{"formula": "Li2O", "sg": "Pnma", "case": "+1.5% uniaxial strain along [001], other dimensions held", "xc": "PBEsol", "calculated energy band gap [eV]": 5.49, "experiment": "unstrained Li2O (Fm-3m): optical gap 6.6 eV (optical absorption)"}
{"formula": "zirconium tin telluride Zr₄SnTe₁₀", "sg": "C2/m, monoclinic", "xc": "HSE06+D3(BJ)", "calculated energy band gap [eV]": 0.00}